Calculated properties

## Ni2CuAl3 (P-3m1)
EAM (force field) results
lowest zone-centre optic mode frequency (negative when imaginary): 92.77 cm^-1

## CaMgAl2 (Fm-3m), on the lattice of CaMgIn2
DFT (r2SCAN) results
mean nearest-neighbour (NN) spacing: 3.201 Å
average distance from the Al site to its 8 nearest neighbors: 3.201 Å

## NaInSe2 (P-3m1)
hybrid DFT (HSE06) results
calculated minimum direct energy gap: 2.073 eV

## La3As2Sb (P-3m1)
hybrid DFT (HSE06) results
elastic modulus C33: 104.2 GPa
elastic modulus C44: 53.54 GPa
Poisson's ratio (Voigt–Reuss–Hill average): 0.241
v_L (polycrystal): 4.408 km/s
aggregate shear-wave velocity V_S: 2.574 km/s
Debye temperature from elastic constants: 269.9 K

## LaZrPd2Sb2 (P-3m1)
DFT (r2SCAN) results
V/N: 22.7 A^3/atom

## Y2CuZnP2O2 (P-4m2)
DFT (PBEsol) results
V/N: 15.4 A^3/atom

## ordered Ba0.5Sr0.25Ca0.25Te (Cmmm)
hybrid DFT (HSE06) results
calculated VBM–CBM gap: 2.34 eV

## ordered ZnS0.5Te0.5 (P-4m2)
hybrid DFT (HSE06) results
lowest zone-centre optic mode frequency (negative when imaginary): 71.64 cm^-1

## Sc4SeS3Cl4 (Fmm2)
LC-ωPBE results
remark: doubtful: it includes the strain energy of another functional's geometry
mixing enthalpy with respect to Pmmn ScSCl and Pmmn ScSeCl: 4.098 meV atom⁻¹

## TaW2Ru (F-43m)
DFT (r2SCAN) results
bulk resistivity at room temperature: 33.5 uOhm cm

## Al3GaSe6 (Cm)
DFT-LDA results
average electron effective mass: 0.35 m_0

## Cs3Rb3H3Br2Cl (Cm)
DFT (r2SCAN) results
average electron effective mass: 0.50 m_0

## SrNb2Au2 (I4/mmm)
HISS results
density of electronic states g(E) within roughly 0.2 eV on either side of the Fermi level: 0.862 states/eV per atom

## MgZnGa (P63/mmc)
MS2 results
density of electronic states g(E) within roughly 0.2 eV on either side of the Fermi level: 0.311 states/eV per atom

## KBiSe2 (R3m), at 3 GPa
MACE-MPA-0+D3(BJ) (machine-learned potential) results
V/N: 28.2 A^3/atom
experimental value: KBiSe2 (R-3m) at ambient pressure: volume 30.22 Å³/atom (298 K, diffraction)

## HfMoGe4 (C2/m), in the unit cell of NbMoGe4
PET-OMat-S (machine-learned potential) results
remark: without LO-TO splitting
top zone-centre optical mode: 228 cm^-1

## TiCoCuAl (Pmmm)
DFT (PBEsol) results
density: 6.468 g/cc
mean nearest-neighbour (NN) spacing: 2.496 Å
lattice parameter a: 2.959 Å
cell parameter along the b axis: 4.021 Å
c lattice constant: 4.258 Å
average distance from the Cu site to its 14 nearest neighbors: 2.713 Å

## CaLaZnIn (F-43m)
AM05 results
V/N: 27.0 A^3/atom

## AlBN2 (Pmn21), under biaxial strain of -1% in the (001) plane
BEEF-vdW results
calculated VBM–CBM gap: 4.53 eV

## In2GaAlSb3As (P1), -1% biaxial strain in the (001) plane
DFT (PBEsol) results
V/N: 29.6 A^3/atom

## ordered Si0.5Ge0.1Sn0.4 (I-4m2), pressure: 4 GPa
DFT (PBEsol) results
remark: without LO-TO splitting
top zone-centre optical mode: 379 cm^-1

## Ru2PtAl3 (Cmmm)
PBEsol+DMFT results
largest persistent d-electron local moment in the paramagnet: 0.060 μB
max. d-shell μ_inst: 1.355 μB
mass enhancement m*/m: 1.089

## TaNbSi3C5 (P3m1)
HISS+SOC results
calculated VBM–CBM gap: 0.00 eV

## ordered Al1.5Ga0.5CO (Fmm2)
HISS results
Voigt–Reuss–Hill shear modulus: 103.3 GPa
E_VRH: 255.9 GPa
highest Γ-point phonon frequency of the simulation cell: 853.7 cm^-1
mixing enthalpy with respect to P-4m2 Al2CO and P-4m2 Ga2CO: -13.13 meV atom⁻¹
Poisson's ratio (Voigt–Reuss–Hill average): 0.238
v_L (polycrystal): 8.866 km/s

## Y2PdSn (Amm2)
OFR2 results
formation energy: -0.84 eV atom⁻¹

## Ru2PdAl2 (Fmm2)
r2SCAN+rVV10 results
density of electronic states g(E) within roughly 0.4 eV on either side of the Fermi level: 0.892 states/eV per atom

## K2SnHfSe4 (P2/m)
PET-MAD-S 1.6 (machine-learned potential) results
remark: without LO-TO splitting
top zone-centre optical mode: 190 cm^-1

## Ti2CoAl3 (R-3m), in the unit cell of Ti2AgAl3
DFT (r2SCAN) results
lowest zone-centre optic mode frequency (negative when imaginary): 93.75 cm^-1

## HfV3Si2C6 (P3m1)
SOGGA11 results
formation energy: -0.10 eV atom⁻¹

## In2AlGa3N6 (P1)
DFT (r2SCAN) results
lowest zone-centre optic mode frequency (negative when imaginary): 109.1 cm^-1
average ε_∞: 5.938
static refractive index n(0) averaged over directions: 2.437

## ordered Sn0.3Si0.7 (I-4m2), uniaxial [110] strain of +3%, laterally clamped
SevenNet-l3i5 (machine-learned potential) results
lowest zone-centre optic mode frequency (negative when imaginary): 45.18 cm^-1

## Li3AsSe3S (Cm)
PET-MAD-S 1.6 (machine-learned potential) results
V/N: 23.0 A^3/atom